1. zinc-blende GaP (F-43m): GFN1-xTB (tight binding) volume 22.5 Å³/atom; vs experimental value: volume = 20.24 Å³/atom (diffraction)
2. Zr2TaTiSi4 (Pm, No. 6), 2 + 2 superlattice: vdW-DF-cx volume 16.2 Å³/atom
3. SnPbSi2Ge4 (P3m1, No. 156), 2 + 2 superlattice: DFT (PBEsol) volume 25.5 Å³/atom
4. HfVO4 (P-421m, No. 113), 2 + 2 superlattice: SevenNet-0 (machine-learned potential) volume 11.6 Å³/atom